{"compound": "Ta2NbAsP2", "space_group": "Amm2", "system": "-1% uniaxial deformation along [001]", "method": "DFT (r2SCAN)", "remark": "without LO-TO splitting", "ω_max(Γ) [cm^-1]": 379}
{"compound": "InGa3PAs3", "space_group": "Amm2", "method": "r2SCAN+D4", "V/N [A^3/atom]": 23.2}
{"compound": "B1 indium nitride", "system": "+3% uniaxial deformation along [110], cell otherwise fixed", "method": "SevenNet-l3i5 (machine-learned potential)", "energy relative to the unstrained structure [meV atom⁻¹]": 9.256, "σ (uniaxial, tension positive) [GPa]": 7.322}
{"compound": "Sc2AlSi2", "space_group": "Immm", "method": "HSEsol", "V/N [A^3/atom]": 17.1}
{"compound": "Mg4ZnAl", "space_group": "I422", "method": "hybrid DFT (HSE06)", "mean density of states in a window of roughly ±0.2 eV centred on E_F [states/eV per atom]": 0.334}
{"compound": "Sr2MgAg", "space_group": "R3m", "method": "DFT-PBEsol", "Debye temperature from elastic constants [K]": 149.4}
{"compound": "Hf4Nb4ZnIn", "space_group": "Cmmm", "method": "DFT (r2SCAN)", "speed of sound (longitudinal, polycrystalline) [km/s]": 4.306, "transverse elastic wave velocity in the polycrystal [km/s]": 2.205, "Debye temperature from elastic constants [K]": 272.9}
{"compound": "V2Ru3Ir3", "space_group": "P-6m2", "method": "OFR2", "remark": "doubtful: it includes the strain energy of another functional's geometry", "formation energy [eV atom⁻¹]": -0.34}
{"compound": "CaPtWO6", "space_group": "P312", "method": "DFT-PBEsol", "total (electronic + ionic) dielectric constant": 15.7}
{"compound": "Cd3Hg3Se5Te", "space_group": "P3m1", "method": "Stillinger-Weber (force field)", "lowest Γ-point phonon frequency excluding acoustic modes (imaginary reported as negative) [cm^-1]": 24.90}
{"compound": "In2Mg", "space_group": "I4/mcm", "method": "SevenNet-l3i5 (machine-learned potential)", "lowest Γ-point phonon frequency excluding acoustic modes (imaginary reported as negative) [cm^-1]": 30.41}
{"compound": "V5Cr", "space_group": "Cmmm", "method": "hybrid DFT (HSE06)", "V/N [A^3/atom]": 12.7}
{"compound": "ScBS3", "space_group": "C2/m", "method": "TASK", "electron effective mass [m0]": 1.38}
{"compound": "B4NP2Sb", "space_group": "P3m1", "method": "DFT (LDA)", "mean density of states in a window of roughly ±0.2 eV centred on E_F [states/eV per atom]": 0.117}
{"compound": "FeNiP", "space_group": "P4/nmm", "method": "LAK", "remark": "doubtful", "mean density of states in a window of roughly ±0.2 eV centred on E_F [states/eV per atom]": 0.451, "spin polarization ratio near the Fermi energy [%]": 7.18, "largest local magnetic moment (spin contribution) [μ_B]": 2.112}
{"compound": "Ba2SrInN", "space_group": "P4/mmm", "method": "DFT-PBEsol", "mean density of states in a window of roughly ±0.2 eV centred on E_F [states/eV per atom]": 1.205, "G_H [GPa]": 16.81, "aggregate Young's modulus Y (VRH) [GPa]": 43.36, "C11 [GPa]": 44.33, "C12 [GPa]": 29.39, "C13 [GPa]": 24.11}
{"compound": "CdGaAsS", "space_group": "R3m", "method": "DFT-PBEsol", "lowest Γ-point phonon frequency excluding acoustic modes (imaginary reported as negative) [cm^-1]": 49.72, "average κ_L at room temperature [W m-1 K-1]": 13.30, "κ_L perpendicular to c at room temperature [W m-1 K-1]": 14.03, "directionally averaged lattice thermal conductivity at room temperature without isotope scattering [W m-1 K-1]": 13.70}
{"compound": "infinite-layer CaCuO2", "system": "-2% uniaxial deformation along [100]", "method": "MS-PBEl", "mean density of states in a window of roughly ±0.2 eV centred on E_F [states/eV per atom]": 0.171, "average v_F [10⁵ m/s]": 6.930, "energy relative to the unstrained structure [meV atom⁻¹]": 3.632, "σ (uniaxial, tension positive) [GPa]": -4.611}
{"compound": "Ru3RhAl4", "space_group": "Pmmm", "method": "MACE-MPA-0 (machine-learned potential)", "V/N [A^3/atom]": 13.6}
{"compound": "VRuIrGa", "space_group": "F-43m", "method": "DFT (LDA)", "formation energy [eV atom⁻¹]": -0.40}
{"compound": "Ba2SrSi6", "space_group": "R-3", "method": "TM", "formation energy [eV atom⁻¹]": -0.44}
{"compound": "MnAlF5", "space_group": "Immm", "method": "DFT-PBEsol", "largest local magnetic moment (spin contribution) [μ_B]": 4.268, "expt.": "MnAlF5 (phase not stated): ordered moment 4.05 μB (for Mn, 1.2 K)"}
{"compound": "HfTaGaC", "space_group": "P-3m1", "method": "DFT (r2SCAN)", "formation energy [eV atom⁻¹]": -0.73}
{"compound": "LiC", "space_group": "Immm", "method": "hybrid DFT (HSE06)", "ρ [g/cm³]": 1.357, "mean nearest-neighbor separation [Å]": 1.718, "lattice parameter along the a axis [Å]": 3.611, "b lattice parameter [Å]": 4.808, "cell length c [Å]": 5.342, "mean Li-site bond distance (CN = 6) [Å]": 2.308, "expt.": "density 1.3 g/cm³ (orthorhombic), a = 3.656, b = 4.834, c = 5.442 Å (single crystal, powder X-ray diffraction, on the paper's own axes)"}